First-principles data

## hexagonal Ti in P6/mmm, biaxial ε∥ = +0.8%, (11-20) plane
GGA-PBEsol results
density of states within about 0.2 eV of the Fermi level: 0.983 states/eV per atom
energy relative to the unstrained cell: 1.473 meV/atom
mean in-plane stress, positive in tension: 1.853 GPa

## tetragonal Lu1 O4 Ta1 in I4_1/amd
GGA-PBEsol results
density: 8.448 g/cm³
mean distance to the nearest neighbour: 1.905 Å
lattice constant a: 7.093 Å
lattice constant c: 6.563 Å
mean distance from the Ta site to its 4 nearest neighbours: 1.848 Å
expt.: Lu1 O4 Ta1 (phase not stated): density 9.75 g/cm³

## I2 Nb1 S1 Se1, atomically thin sheet
GGA-PBEsol results
electron affinity: 3.83 eV

## Y2ScAlN4 in P2/m
r2SCAN meta-GGA results
shear modulus (Hill average): 115.6 GPa
Young's modulus (Hill average): 288.3 GPa
Poisson's ratio (Hill average): 0.246
longitudinal speed of sound in a polycrystal: 8.162 km/s
transverse speed of sound in a polycrystal: 4.734 km/s

## rhombohedral Au2 I1 O3 in R-3m
GGA-PBE results
remark: doubtful
density of states within about 0.4 eV of the Fermi level: 0.748 states/eV per atom

## tetragonal N8 Sc7 Y1 in P4/mmm
PET-OMat-S (machine-learned potential) results
shear modulus (Hill average): 144.0 GPa
Young's modulus (Hill average): 343.2 GPa
elastic constant C11: 383.0 GPa
elastic constant C12: 75.89 GPa
elastic constant C13: 96.63 GPa
elastic constant C33: 366.6 GPa

## Cs2AgSbBr6 double perovskite, biaxial ε∥ = -1%, (001) plane
GLLB-SC results
calculated smallest direct gap: 2.594 eV

## B1 MgTe, biaxial ε∥ = +0.5%, (001) plane
PET-OMAD-S+D3(BJ) (machine-learned potential) results
volume: 24.7 Å³ per atom
expt.: unstrained MgTe (P63mc): volume 32.42 Å³/atom (diffraction)

## trigonal Cd1 S6 Zn5 in P3m1, biaxial ε∥ = -1.5%, (0001) plane
GGA-PBEsol results
energy relative to the unstrained cell: 4.319 meV/atom
mean in-plane stress, positive in tension: -2.198 GPa

## tetragonal C1 N1 Ta1 Ti1 in P4/mmm
PET-MAD-S 1.6 (machine-learned potential) results
bulk modulus: 274 GPa

## tetragonal Ba1 O6 Pb1 Zr2 in P4mm
GGA-PBEsol results
formation energy: -2.98 eV per atom

## monoclinic Ge1 O4 Si1 in Pc, biaxial ε∥ = -1.5%, (001) plane
PBE0@PBE results
calculated smallest direct gap: 7.570 eV

## tetragonal Ge1 Si1 in I-4m2
GFN1-xTB (tight binding) results
volume: 23.0 Å³ per atom

## orthorhombic O4 Si1 Ti1 in Cmmm
HSE06 hybrid DFT results
calculated band gap: 2.64 eV

## monoclinic Al1 As2 In3 Sb2 in C2
PET-OMAD-S (machine-learned potential) results
shear modulus (Hill average): 23.51 GPa
Young's modulus (Hill average): 60.92 GPa
Poisson's ratio (Hill average): 0.296
Vickers hardness (empirical estimate): 3.549 GPa
longitudinal speed of sound in a polycrystal: 3.897 km/s
transverse speed of sound in a polycrystal: 2.099 km/s

## monoclinic Mo1 Nb1 O8 V2 in Pm
r2SCAN meta-GGA results
density of states within about 0.4 eV of the Fermi level: 0.399 states/eV per atom
spin polarisation near the Fermi level: 70.45 %
largest spin moment on one atom: 1.663 μB